crystal & space group & case & functional & result & experiment \\
\hline
K₂NaSb (potassium sodium antimonide) & P4₂/mmc, tetragonal & element: Na & PBEsol, harmonic & lowest zone-centre optic phonon wavenumber calculated with PBEsol (negative when imaginary) 28 cm-1; highest zone-centre vibrational frequency in PBEsol neglecting LO–TO splitting 153 cm-1; lowest phonon frequency at cell-doubling q-points (PBEsol, negative if imaginary) -20 cm-1; PBEsol frequency of the most unstable phonon mode (negative, or 0 if no mode is unstable) -20 cm-1; upper edge of the PBEsol phonon spectrum 162 cm-1 & - \\
RbRhSn3 & P63/mmc & - & PBEsol, harmonic & lowest zone-centre optic phonon wavenumber calculated with PBEsol (negative when imaginary) 61 cm-1; highest zone-centre vibrational frequency in PBEsol neglecting LO–TO splitting 219 cm-1; lowest phonon frequency at cell-doubling q-points (PBEsol, negative if imaginary) 17 cm-1; PBEsol frequency of the most unstable phonon mode (negative, or 0 if no mode is unstable) 0 cm-1; upper edge of the PBEsol phonon spectrum 220 cm-1; average phonon frequency (PBEsol) 112 cm-1 & - \\
Li3NbO4 & P63mc & - & PBEsol, harmonic & lowest zone-centre optic phonon wavenumber calculated with PBEsol (negative when imaginary) 103 cm-1; highest zone-centre vibrational frequency in PBEsol neglecting LO–TO splitting 814 cm-1; lowest phonon frequency at cell-doubling q-points (PBEsol, negative if imaginary) 70 cm-1; PBEsol frequency of the most unstable phonon mode (negative, or 0 if no mode is unstable) 0 cm-1; upper edge of the PBEsol phonon spectrum 846 cm-1; average phonon frequency (PBEsol) 397 cm-1 & - \\
Ni₂₀Be₃B₆ (nickel beryllium boride) & Fm3̄m, cubic & element: Be & PBEsol, harmonic & lowest zone-centre optic phonon wavenumber calculated with PBEsol (negative when imaginary) 127 cm-1; highest zone-centre vibrational frequency in PBEsol neglecting LO–TO splitting 607 cm-1; lowest phonon frequency at cell-doubling q-points (PBEsol, negative if imaginary) 84 cm-1; PBEsol frequency of the most unstable phonon mode (negative, or 0 if no mode is unstable) 0 cm-1; upper edge of the PBEsol phonon spectrum 609 cm-1; average phonon frequency (PBEsol) 297 cm-1 & - \\
Mg₃BeSe₄ (magnesium beryllium selenide) & I4̄2m, tetragonal & - & PBEsol, harmonic & lowest zone-centre optic phonon wavenumber calculated with PBEsol (negative when imaginary) 81 cm-1; highest zone-centre vibrational frequency in PBEsol neglecting LO–TO splitting 463 cm-1; lowest phonon frequency at cell-doubling q-points (PBEsol, negative if imaginary) 53 cm-1; PBEsol frequency of the most unstable phonon mode (negative, or 0 if no mode is unstable) 0 cm-1; upper edge of the PBEsol phonon spectrum 483 cm-1; average phonon frequency (PBEsol) 215 cm-1 & - \\
BaPtO₃ (barium platinum oxide) & P6₃mc, hexagonal & - & PBEsol, harmonic & lowest zone-centre optic phonon wavenumber calculated with PBEsol (negative when imaginary) 60 cm-1; highest zone-centre vibrational frequency in PBEsol neglecting LO–TO splitting 619 cm-1; lowest phonon frequency at cell-doubling q-points (PBEsol, negative if imaginary) 28 cm-1; PBEsol frequency of the most unstable phonon mode (negative, or 0 if no mode is unstable) 0 cm-1; upper edge of the PBEsol phonon spectrum 624 cm-1; average phonon frequency (PBEsol) 316 cm-1 & - \\
Th₃Pt₃Sb₄ (thorium platinum antimonide) & I4̄3d, cubic & - & PBEsol, harmonic & lowest zone-centre optic phonon wavenumber calculated with PBEsol (negative when imaginary) 66 cm-1; highest zone-centre vibrational frequency in PBEsol neglecting LO–TO splitting 173 cm-1; lowest phonon frequency at cell-doubling q-points (PBEsol, negative if imaginary) 47 cm-1; PBEsol frequency of the most unstable phonon mode (negative, or 0 if no mode is unstable) 0 cm-1; upper edge of the PBEsol phonon spectrum 173 cm-1; average phonon frequency (PBEsol) 111 cm-1 & - \\
intermetallic Ba₂AuBi & Fm3̄m, cubic & element: Au & PBEsol, harmonic & lowest zone-centre optic phonon wavenumber calculated with PBEsol (negative when imaginary) 33 cm-1; highest zone-centre vibrational frequency in PBEsol neglecting LO–TO splitting 86 cm-1; lowest phonon frequency at cell-doubling q-points (PBEsol, negative if imaginary) 26 cm-1; PBEsol frequency of the most unstable phonon mode (negative, or 0 if no mode is unstable) 0 cm-1; upper edge of the PBEsol phonon spectrum 108 cm-1; average phonon frequency (PBEsol) 59 cm-1 & - \\
Rb₂CrO₄ (rubidium chromium oxide) & C2/m, monoclinic & - & PBEsol, harmonic & lowest zone-centre optic phonon wavenumber calculated with PBEsol (negative when imaginary) 46 cm-1; highest zone-centre vibrational frequency in PBEsol neglecting LO–TO splitting 919 cm-1; lowest phonon frequency at cell-doubling q-points (PBEsol, negative if imaginary) 16 cm-1; PBEsol frequency of the most unstable phonon mode (negative, or 0 if no mode is unstable) 0 cm-1; upper edge of the PBEsol phonon spectrum 955 cm-1; average phonon frequency (PBEsol) 318 cm-1 & - \\
intermetallic HfIrAl & P6̄2m, hexagonal & - & PBEsol, harmonic & lowest zone-centre optic phonon wavenumber calculated with PBEsol (negative when imaginary) 101 cm-1; highest zone-centre vibrational frequency in PBEsol neglecting LO–TO splitting 347 cm-1; lowest phonon frequency at cell-doubling q-points (PBEsol, negative if imaginary) -124 cm-1; PBEsol frequency of the most unstable phonon mode (negative, or 0 if no mode is unstable) -124 cm-1; upper edge of the PBEsol phonon spectrum 347 cm-1 & - \\
Ca₃La₂N₃ (calcium lanthanum nitride) & I4/mmm, tetragonal & - & PBEsol, harmonic & lowest zone-centre optic phonon wavenumber calculated with PBEsol (negative when imaginary) 63 cm-1; highest zone-centre vibrational frequency in PBEsol neglecting LO–TO splitting 509 cm-1; lowest phonon frequency at cell-doubling q-points (PBEsol, negative if imaginary) 25 cm-1; PBEsol frequency of the most unstable phonon mode (negative, or 0 if no mode is unstable) 0 cm-1; upper edge of the PBEsol phonon spectrum 514 cm-1; average phonon frequency (PBEsol) 204 cm-1 & - \\
orthorhombic perovskite NaO₃Sb & - & - & PBEsol, harmonic & lowest zone-centre optic phonon wavenumber calculated with PBEsol (negative when imaginary) 103 cm-1; highest zone-centre vibrational frequency in PBEsol neglecting LO–TO splitting 771 cm-1; lowest phonon frequency at cell-doubling q-points (PBEsol, negative if imaginary) 74 cm-1; PBEsol frequency of the most unstable phonon mode (negative, or 0 if no mode is unstable) 0 cm-1; upper edge of the PBEsol phonon spectrum 779 cm-1; average phonon frequency (PBEsol) 336 cm-1 & - \\
CuPdPtS3 & P-4m2 & element: Cu & PBEsol, harmonic & lowest zone-centre optic phonon wavenumber calculated with PBEsol (negative when imaginary) 27 cm-1; highest zone-centre vibrational frequency in PBEsol neglecting LO–TO splitting 449 cm-1; lowest phonon frequency at cell-doubling q-points (PBEsol, negative if imaginary) 14 cm-1; PBEsol frequency of the most unstable phonon mode (negative, or 0 if no mode is unstable) 0 cm-1; upper edge of the PBEsol phonon spectrum 449 cm-1; average phonon frequency (PBEsol) 233 cm-1 & - \\
ThRu4Sb12 & Im-3 & - & PBEsol, harmonic & lowest zone-centre optic phonon wavenumber calculated with PBEsol (negative when imaginary) 27 cm-1; highest zone-centre vibrational frequency in PBEsol neglecting LO–TO splitting 250 cm-1; lowest phonon frequency at cell-doubling q-points (PBEsol, negative if imaginary) 24 cm-1; PBEsol frequency of the most unstable phonon mode (negative, or 0 if no mode is unstable) 0 cm-1; upper edge of the PBEsol phonon spectrum 266 cm-1; average phonon frequency (PBEsol) 148 cm-1 & - \\
LaAuSi & P-6m2 & - & PBEsol, harmonic & lowest zone-centre optic phonon wavenumber calculated with PBEsol (negative when imaginary) 66 cm-1; highest zone-centre vibrational frequency in PBEsol neglecting LO–TO splitting 286 cm-1; lowest phonon frequency at cell-doubling q-points (PBEsol, negative if imaginary) 58 cm-1; PBEsol frequency of the most unstable phonon mode (negative, or 0 if no mode is unstable) 0 cm-1; upper edge of the PBEsol phonon spectrum 334 cm-1; average phonon frequency (PBEsol) 141 cm-1 & - \\
AgTaO₃ (silver tantalum oxide) & R3̄c, rhombohedral & - & PBEsol, harmonic & lowest zone-centre optic phonon wavenumber calculated with PBEsol (negative when imaginary) 37 cm-1; highest zone-centre vibrational frequency in PBEsol neglecting LO–TO splitting 900 cm-1; lowest phonon frequency at cell-doubling q-points (PBEsol, negative if imaginary) -8 cm-1; PBEsol frequency of the most unstable phonon mode (negative, or 0 if no mode is unstable) -8 cm-1; upper edge of the PBEsol phonon spectrum 900 cm-1 & - \\
Na₃VO₄ (sodium vanadium oxide) & I4̄2m, tetragonal & - & PBEsol, harmonic & lowest zone-centre optic phonon wavenumber calculated with PBEsol (negative when imaginary) 133 cm-1; highest zone-centre vibrational frequency in PBEsol neglecting LO–TO splitting 822 cm-1; lowest phonon frequency at cell-doubling q-points (PBEsol, negative if imaginary) 50 cm-1; PBEsol frequency of the most unstable phonon mode (negative, or 0 if no mode is unstable) 0 cm-1; upper edge of the PBEsol phonon spectrum 874 cm-1; average phonon frequency (PBEsol) 329 cm-1 & - \\
RbK₃S₂ (rubidium potassium sulfide) & P4̄m2, tetragonal & element: K & PBEsol, harmonic & lowest zone-centre optic phonon wavenumber calculated with PBEsol (negative when imaginary) 65 cm-1; highest zone-centre vibrational frequency in PBEsol neglecting LO–TO splitting 184 cm-1; lowest phonon frequency at cell-doubling q-points (PBEsol, negative if imaginary) 37 cm-1; PBEsol frequency of the most unstable phonon mode (negative, or 0 if no mode is unstable) 0 cm-1; upper edge of the PBEsol phonon spectrum 223 cm-1; average phonon frequency (PBEsol) 117 cm-1 & - \\
BaBi2Sb & P4/mmm & - & PBEsol, harmonic & lowest zone-centre optic phonon wavenumber calculated with PBEsol (negative when imaginary) 44 cm-1; highest zone-centre vibrational frequency in PBEsol neglecting LO–TO splitting 121 cm-1; lowest phonon frequency at cell-doubling q-points (PBEsol, negative if imaginary) -20 cm-1; PBEsol frequency of the most unstable phonon mode (negative, or 0 if no mode is unstable) -20 cm-1; upper edge of the PBEsol phonon spectrum 122 cm-1 & - \\
K₂PdAs₂ (potassium palladium arsenide) & Cmcm, orthorhombic & - & PBEsol, harmonic & lowest zone-centre optic phonon wavenumber calculated with PBEsol (negative when imaginary) 46 cm-1; highest zone-centre vibrational frequency in PBEsol neglecting LO–TO splitting 283 cm-1; lowest phonon frequency at cell-doubling q-points (PBEsol, negative if imaginary) 31 cm-1; PBEsol frequency of the most unstable phonon mode (negative, or 0 if no mode is unstable) 0 cm-1; upper edge of the PBEsol phonon spectrum 289 cm-1; average phonon frequency (PBEsol) 121 cm-1 & - \\
ε-NNb & P6₃/mmc, hexagonal & - & PBEsol, harmonic & lowest zone-centre optic phonon wavenumber calculated with PBEsol (negative when imaginary) 124 cm-1; highest zone-centre vibrational frequency in PBEsol neglecting LO–TO splitting 571 cm-1; lowest phonon frequency at cell-doubling q-points (PBEsol, negative if imaginary) -144 cm-1; PBEsol frequency of the most unstable phonon mode (negative, or 0 if no mode is unstable) -144 cm-1; upper edge of the PBEsol phonon spectrum 580 cm-1 & - \\
Li₂HfI₆ (lithium hafnium iodide) & R3, rhombohedral & - & PBEsol, harmonic & lowest zone-centre optic phonon wavenumber calculated with PBEsol (negative when imaginary) 43 cm-1; highest zone-centre vibrational frequency in PBEsol neglecting LO–TO splitting 249 cm-1; lowest phonon frequency at cell-doubling q-points (PBEsol, negative if imaginary) 24 cm-1; PBEsol frequency of the most unstable phonon mode (negative, or 0 if no mode is unstable) 0 cm-1; upper edge of the PBEsol phonon spectrum 258 cm-1; average phonon frequency (PBEsol) 106 cm-1 & - \\
Zr₅Sb₃ (zirconium antimonide) & P6₃/mcm, hexagonal & - & PBEsol, harmonic & lowest zone-centre optic phonon wavenumber calculated with PBEsol (negative when imaginary) 43 cm-1; highest zone-centre vibrational frequency in PBEsol neglecting LO–TO splitting 274 cm-1; lowest phonon frequency at cell-doubling q-points (PBEsol, negative if imaginary) -46 cm-1; PBEsol frequency of the most unstable phonon mode (negative, or 0 if no mode is unstable) -46 cm-1; upper edge of the PBEsol phonon spectrum 274 cm-1 & - \\
KWF7 & R3 & - & PBEsol, harmonic & lowest zone-centre optic phonon wavenumber calculated with PBEsol (negative when imaginary) 5 cm-1; highest zone-centre vibrational frequency in PBEsol neglecting LO–TO splitting 690 cm-1; lowest phonon frequency at cell-doubling q-points (PBEsol, negative if imaginary) -32 cm-1; PBEsol frequency of the most unstable phonon mode (negative, or 0 if no mode is unstable) -32 cm-1; upper edge of the PBEsol phonon spectrum 692 cm-1 & - \\
BaGeMg₄Sb₂ & P4/mmm, tetragonal & element: Ba & PBEsol, harmonic & lowest zone-centre optic phonon wavenumber calculated with PBEsol (negative when imaginary) 51 cm-1; highest zone-centre vibrational frequency in PBEsol neglecting LO–TO splitting 301 cm-1; lowest phonon frequency at cell-doubling q-points (PBEsol, negative if imaginary) 24 cm-1; PBEsol frequency of the most unstable phonon mode (negative, or 0 if no mode is unstable) 0 cm-1; upper edge of the PBEsol phonon spectrum 313 cm-1; average phonon frequency (PBEsol) 155 cm-1 & - \\
HfHgZn & P63/mmc & - & PBEsol, harmonic & lowest zone-centre optic phonon wavenumber calculated with PBEsol (negative when imaginary) 31 cm-1; highest zone-centre vibrational frequency in PBEsol neglecting LO–TO splitting 200 cm-1; lowest phonon frequency at cell-doubling q-points (PBEsol, negative if imaginary) 32 cm-1; PBEsol frequency of the most unstable phonon mode (negative, or 0 if no mode is unstable) 0 cm-1; upper edge of the PBEsol phonon spectrum 208 cm-1; average phonon frequency (PBEsol) 111 cm-1 & - \\
LuTeF & Pnma & - & PBEsol, harmonic & lowest zone-centre optic phonon wavenumber calculated with PBEsol (negative when imaginary) 31 cm-1; highest zone-centre vibrational frequency in PBEsol neglecting LO–TO splitting 440 cm-1; lowest phonon frequency at cell-doubling q-points (PBEsol, negative if imaginary) 22 cm-1; PBEsol frequency of the most unstable phonon mode (negative, or 0 if no mode is unstable) 0 cm-1; upper edge of the PBEsol phonon spectrum 441 cm-1; average phonon frequency (PBEsol) 160 cm-1 & - \\
V₂O₅ (vanadium oxide) & Cc, monoclinic & - & PBEsol, harmonic & lowest zone-centre optic phonon wavenumber calculated with PBEsol (negative when imaginary) 63 cm-1; highest zone-centre vibrational frequency in PBEsol neglecting LO–TO splitting 1057 cm-1; lowest phonon frequency at cell-doubling q-points (PBEsol, negative if imaginary) 40 cm-1; upper edge of the PBEsol phonon spectrum 1060 cm-1 & V2O5 (layered V2O5 (PDF 41-1426), Pmmn): highest zone-centre phonon = 996 cm⁻¹ (powder, operando Raman spectroscopy) \\
Ta₂NbBr₇ (tantalum niobium bromide) & I4/mmm, tetragonal & - & PBEsol, harmonic & lowest zone-centre optic phonon wavenumber calculated with PBEsol (negative when imaginary) 35 cm-1; highest zone-centre vibrational frequency in PBEsol neglecting LO–TO splitting 283 cm-1; lowest phonon frequency at cell-doubling q-points (PBEsol, negative if imaginary) -17 cm-1; PBEsol frequency of the most unstable phonon mode (negative, or 0 if no mode is unstable) -17 cm-1; upper edge of the PBEsol phonon spectrum 286 cm-1 & - \\
LiSnF₃ (lithium tin fluoride) & P6₃mc, hexagonal & - & PBEsol, harmonic & lowest zone-centre optic phonon wavenumber calculated with PBEsol (negative when imaginary) 63 cm-1; highest zone-centre vibrational frequency in PBEsol neglecting LO–TO splitting 535 cm-1; lowest phonon frequency at cell-doubling q-points (PBEsol, negative if imaginary) 47 cm-1; PBEsol frequency of the most unstable phonon mode (negative, or 0 if no mode is unstable) 0 cm-1; upper edge of the PBEsol phonon spectrum 535 cm-1; average phonon frequency (PBEsol) 231 cm-1 & - \\
Ra₂CaMoO₆ (radium calcium molybdenum oxide) & Fm3̄m, cubic & - & PBEsol, harmonic & lowest zone-centre optic phonon wavenumber calculated with PBEsol (negative when imaginary) 61 cm-1; highest zone-centre vibrational frequency in PBEsol neglecting LO–TO splitting 779 cm-1; lowest phonon frequency at cell-doubling q-points (PBEsol, negative if imaginary) 59 cm-1; PBEsol frequency of the most unstable phonon mode (negative, or 0 if no mode is unstable) 0 cm-1; upper edge of the PBEsol phonon spectrum 779 cm-1; average phonon frequency (PBEsol) 282 cm-1 & - \\
NaGaH₃ (sodium gallium hydride) & C2/m, monoclinic & - & PBEsol, harmonic & lowest zone-centre optic phonon wavenumber calculated with PBEsol (negative when imaginary) 39 cm-1; highest zone-centre vibrational frequency in PBEsol neglecting LO–TO splitting 1756 cm-1; lowest phonon frequency at cell-doubling q-points (PBEsol, negative if imaginary) 44 cm-1; PBEsol frequency of the most unstable phonon mode (negative, or 0 if no mode is unstable) 0 cm-1; upper edge of the PBEsol phonon spectrum 1774 cm-1; average phonon frequency (PBEsol) 636 cm-1 & - \\